Simulation summary

When TaPSe (Immm) is calculated with r²SCAN, the B0 is 131 GPa.
We ran r²SCAN on ordered Si0.5Ge0.5O2 (P1) (under biaxial strain of -0.5% in the (100) plane) and found that its cell parameter a is 4.899 Å, its b lattice parameter is 7.355 Å, its length of lattice vector c is 7.396 Å, its density is 3.541 g/cc, its avg. NN distance rNN is 1.651 Å and its minimum first-shell distance around Ge is 1.728 Å.
When ordered Sn0.5Ge2.5C (Cmm2) is calculated with rVV10, the density of states within about 0.2 eV of the Fermi energy is 0.225 states/eV per atom.
We ran HSE06 on lithium stannate (Cmmm) and found that its density is 4.854 g/cc, its avg. NN distance rNN is 1.980 Å, its cell parameter a is 4.147 Å, its b lattice parameter is 9.514 Å, its length of lattice vector c is 3.132 Å and its mean distance d_avg of the 6 nearest atoms from the Sn site is 2.067 Å. In the lab, Li2SnO3 (β, C2/c) shows a density of 4.98 g/cm³ (single crystal, X-ray density, X-ray diffraction).
When CrSeTe (P3m1) is calculated with PBEsol+DMFT, the maximum PM-phase persistent d-shell moment is 2.950 μ_B and the largest equal-time local magnetic moment of any d shell is 3.260 μ_B.
When white tin (tin) is calculated with PBEsol, the calculated VBM–CBM gap is 0.00 eV. Experimentally, Sn (I41/amd) has a band gap of 0 eV (a metal, no gap).
When YSc2In2N5 (I4/mmm) is calculated with PBEsol, the hole effective mass (harmonic mean over directions) is 0.316 mₑ, the Voigt–Reuss–Hill shear modulus is 119.5 GPa, the polycrystalline Young's modulus (Hill) is 294.6 GPa, the elastic tensor component C11 is 358.1 GPa and the elastic tensor component C12 is 81.34 GPa.
We ran TM on ScAgZnAl (F-43m) and found that its formation enthalpy is -0.30 eV atom⁻¹.
When Ti5W (P4/mmm) is calculated with r2SCAN+SOC, the formation enthalpy is 0.10 eV atom⁻¹.
When Au6Ag (P4/mmm) is calculated with HISS+SOC, the volume per atom is 18.7 Å^3/atom.
When HgPb2Cl4 (C2/m) is calculated with vdW-DF3-opt2, the electron effective mass m* is 0.29 mₑ.
When Ba3La4O9 (R32) is calculated with r2SCAN+D4, the mean electronic dielectric constant ε∞ is 3.970, the direction-averaged n(0) is 1.992 and the optical anisotropy Δn (ne − no) is -0.014.
When SrCoF6 (R-3m) (uniaxial [1-100] strain of +0.75%) is calculated with PET-OMat-S (machine-learned potential), the volume per atom is 12.8 Å^3/atom.
When La2MnCoSi6 (Amm2) (under biaxial strain of -1.5% in the (001) plane) is calculated with r²SCAN, the calculated VBM–CBM gap is 0.00 eV.
We ran r²SCAN on Nb3Au2 (I4/mmm) (uniaxial [100] strain of -1.5%) (remark: without LO-TO splitting) and found that its ω_max(Γ) is 247 1/cm.
We ran r2SCAN+SOC on Y3LuB4 (Cm) and found that its density of states within about 0.2 eV of the Fermi energy is 0.583 states/eV per atom.
We ran HSE06 on InGa3PAs3 (Pmm2) and found that its volume per atom is 23.6 Å^3/atom.
When NbCr2C2 (R-3m) (+1.5% uniaxial strain along [1-100]) is calculated with SevenNet-l3i5 (machine-learned potential), the volume per atom is 10.6 Å^3/atom.
We ran HSE03 on RuPtNiAl3 (P4mm) and found that its calculated VBM–CBM gap is 0.00 eV.
We ran r²SCAN on InAl3P3Sb (P3m1) and found that its frequency of the lowest Γ-point optical mode (negative values denote imaginary frequencies) is 51.00 1/cm.
When CsRbSnBrCl3I2 (C2) is calculated with r²SCAN (remark: doubtful), the hole effective mass (harmonic mean over directions) is 1.187 mₑ.
When Al4AsS3 (I4/mmm) (uniaxial [001] strain of +3.6%) is calculated with r²SCAN, the avg. transverse strain εT is -0.861 %.
We ran PBEsol+SOC on TiCo3Al2 (P4/mmm) and found that its density of states within about 0.2 eV of the Fermi energy is 0.609 states/eV per atom, its largest local spin magnetic moment μ_spin is 0.361 μ_B and its highest atom-resolved orbital moment mL in absolute value is 0.017 μ_B.
We ran DD-r2SCANH on TeSe2 (C2) and found that its calculated VBM–CBM gap is 1.53 eV.
We ran PBEsol on CsLi2P (R-3m) (remark: without LO-TO splitting) and found that its ω_max(Γ) is 457 1/cm.
We ran PBEsol on Pb2SnS2Te (P3m1) (remark: doubtful: the gap is so narrow that the bands may be inverted) and found that its electron effective mass m* is 0.12 mₑ.
We ran TM on AuAg2Zn (I4/mmm) and found that its formation enthalpy is -0.09 eV atom⁻¹.
When cubic cadmium sulfide (F-43m) is calculated with evGW@r2SCAN, the calculated smallest valence-to-conduction band gap at the same k-point is 2.486 eV. In the lab, it shows a band gap of 2.42 eV (sphalerite, 298 K).
We ran PET-OMAD-S (machine-learned potential) on MgPtRhIn (F-43m) and found that its elastic tensor component C11 is 134.4 GPa, its elastic tensor component C12 is 152.0 GPa and its elastic tensor component C44 is 88.30 GPa.
We ran r2SCAN+D3(BJ) on Mg2SnS3O (Cm) (remark: without LO-TO splitting) and found that its ω_max(Γ) is 581 1/cm.
When HP-bismuth oxide (P31c) (under biaxial strain of -1.6% in the (10-10) plane) is calculated with HSE06, the volume per atom is 15.9 Å^3/atom. As measured, unstrained Bi2O3 (P-421c) has a volume of 16.88 Å³/atom (diffraction).
We ran PBEsol on FeSc3N (Pm-3m) (remark: without LO-TO splitting) and found that its ω_max(Γ) is 476 1/cm.